Calculated properties

SrMg₂N₂ (P4mm) (-1.5% uniaxial deformation along [100], cell otherwise fixed) was studied in GGA-PBEsol, where its hole effective mass (harmonic mean over directions) equals 1.137 mₑ, its energy difference ΔE with respect to the unstrained lattice equals 2.200 meV atom⁻¹ and its uniaxial stress (+ tensile, − compressive) equals -2.830 GPa. ScIn₂GaN₄ (P3m1) (at 5 GPa) was studied in GGA-PBE, where its lowest Γ-point phonon frequency excluding acoustic modes (imaginary reported as negative) equals 62.90 cm-1. In experiments on unstrained SiO2 (P3221), the volume is 12.56 Å³/atom (298 K, diffraction). silica (P6₃22) (under biaxial strain of +1.2% in the (10-10) plane) was studied in Vashishta (force field), where its V/N equals 15 Å^3/atom. ZrVWC₂ (R3m) was studied in DFT-LDA, where its theoretical electronic band gap equals 0.0 eV.